Simulation summary

Experiment gives HoAu3 (Pmmn) a volume of 19.13 Å³/atom (diffraction). According to MS2, HoAu3 (space group Pmmn) has a volume of 18.8 Å³ per atom.
As measured, Cu3PS4 (Pmn21) has a volume of 17.52 Å³/atom (diffraction). At the PBE0 level, enargite-type copper thiophosphate shows a volume of 17.6 Å³ per atom.